Computed values

BaLaAgSe3 (Cmcm) by r²SCAN => mean atomic volume 29.2 Å^3/atom
NaLi5B2N4 (P2/m) by r²SCAN => mean atomic volume 9.8 Å^3/atom
Y₂MnSi₂ (Ibam, No. 72) by r²SCAN => mean atomic volume 22.4 Å^3/atom
ordered K₀.₅Na₀.₅AgCO₃ (Cm, No. 8) by an optimally tuned hybrid (PBE-based) => tuned SR EXX fraction 34.8 %, spread of the Wannier function used for tuning 1.46 Å²
Li₂CrCl₄ (Imma, No. 74) by r²SCAN+U => maximum local magnetic moment 3.50 μB, μ_0M_s 0.00 T, energy advantage of parallel spin alignment over the best alternative arrangement -9 meV per magnetic atom
Mg₇Al₂O₁₀ (C2/m, No. 12) by r²SCANh => calculated minimum direct band gap 5.75 eV, density 3.65 g/cc
LiBaAlF₆ (P3̄1c, No. 163) by r²SCAN => mean atomic volume 14.0 Å^3/atom [expt.: LiBaAlF6 (P21/c): volume = 12.84 Å³/atom (296 K, diffraction)]
WNiB2 (Pnma) by r²SCAN => bulk modulus K 326 GPa